Calculated properties

## Ca2TiSnO6 (Amm2)
BLYP results
calculated Eg (direct): 2.764 eV

## alpha-MoO3
PBE0@PBE results
calculated Eg (direct): 4.952 eV
expt.: MoO3 (orthorhombic alpha-MoO3, Pnma): smallest direct gap = 3.2 eV (nanostructure, diffuse reflectance spectroscopy)

## Al2GaIn3Sb6 (P-4m2, no. 115), -2% biaxial strain in the (001) plane
PW91 results
calculated Eg (direct): 0.306 eV

## 3C-CSi
DFT (PBEsol) results
calculated Eg (direct): 4.443 eV
expt.: smallest direct gap = 6.0 eV (3C, 298 K)

## wurtzite InSb (P6_3mc, no. 186), -2% biaxial strain in the (0001) plane
r2SCAN meta-GGA results
remark: doubtful: the gap is so narrow that the bands may be crossed or inverted
calculated Eg (direct): 0.112 eV
expt.: unstrained InSb (ZnS type, F-43m): band gap = 0.17 eV (298 K)

## Al2N4ScY (Cmmm, no. 65), at 4 GPa
DFT (PBE) results
calculated Eg (direct): 0.792 eV

## GeSi (Pmma, no. 51), +3% biaxial strain in the (010) plane
HSEsol results
calculated Eg (direct): 0.791 eV

## AlLa2O6Sc (P4/mmm, no. 123), at 4 GPa
HSE06 hybrid DFT results
calculated Eg (direct): 4.364 eV

## ScY2AlO6 (R3), on the lattice of ScIn2AlO6
B3LYP results
calculated Eg (direct): 6.906 eV

## AsCd2I (R3m, no. 160), on the lattice of Cd2AsBr
HSE06 hybrid DFT results
calculated Eg (direct): 0.687 eV

## AlGaIn2O6 (R3, no. 146), +2.25% shear strain between [1-100] and [0001]
HSE06@PBE results
calculated Eg (direct): 3.774 eV

## anatase O2Ti (I4_1/amd, no. 141)
GW (G0W0 from PBEsol) results
calculated Eg (direct): 4.062 eV
expt.: smallest direct gap = 3.5 eV (anatase)

## β-HNaO4S, +1.2% shear strain between [100] and [010]
r2SCAN meta-GGA results
calculated Eg (direct): 6.544 eV

## CdHgSe2 (P-4m2, no. 115), -1% biaxial strain in the (001) plane
HSE06 hybrid DFT results
calculated Eg (direct): 0.552 eV

## Sc2Se2Te, free-standing 2D crystal
DFT (PBEsol) results
calculated Eg (direct): 0.992 eV

## AlIn2P3 (P3m1, no. 156), on the lattice of In2AlAs3
GW (G0W0 from PBE) results
calculated Eg (direct): 1.054 eV

## Sn2Si3C5 (R3m), +3% biaxial strain in the (10-10) plane, other dimensions held
DFT (PBEsol) results
calculated Eg (direct): 1.895 eV

## NaCl-type AgI, -0.8% biaxial strain in the (001) plane
HSE06@PBE results
calculated Eg (direct): 3.585 eV
expt.: unstrained AgI (P63mc): band gap = 2.8 eV

## HfO4Zr (I4_1/a, no. 88)
DFT (PBE) results
calculated Eg (direct): 4.373 eV

## GaInO3 (R3c, no. 161)
GW (G0W0 from PBE) results
calculated Eg (direct): 3.175 eV
expt.: GaInO3 (β-Ga2O3 type, C2/m): band gap = 3.3 eV (approximate)

## InAlO3 (P63/mmc), +1% biaxial strain in the (0001) plane, other dimensions held
HSE06@PBE results
calculated Eg (direct): 4.158 eV

## MgTe (Fm-3m), -2% uniaxial strain along [111]
PBE+D3(BJ) results
calculated Eg (direct): 2.292 eV
expt.: unstrained MgTe (F-43m): band gap = 3.6 eV

## O4SiSn (Cmmm, no. 65), on the lattice of GeSiO4
PBE0 results
calculated Eg (direct): 6.785 eV

## GaInSe4Tl2 (I-42m, no. 121), +4.5% uniaxial strain along [001]
GW (G0W0 from PBE) results
calculated Eg (direct): 1.536 eV